HISS predicts that a sheet of InGaSeTe (P3m1) (3 layers) (remark: doubtful) has a valence band maximum below the vacuum level of 6.01 eV. DSH gives Sn3O4 (P21/c) a computed width of the largest electronic gap close to E_F of 2.844 eV and a computed energy of the lowest unoccupied state relative to the highest occupied state of 2.844 eV. Experiment gives Sn3O4 (P21/c) a band gap of 2.46 eV (powder, nanostructure, UV-vis diffuse reflectance).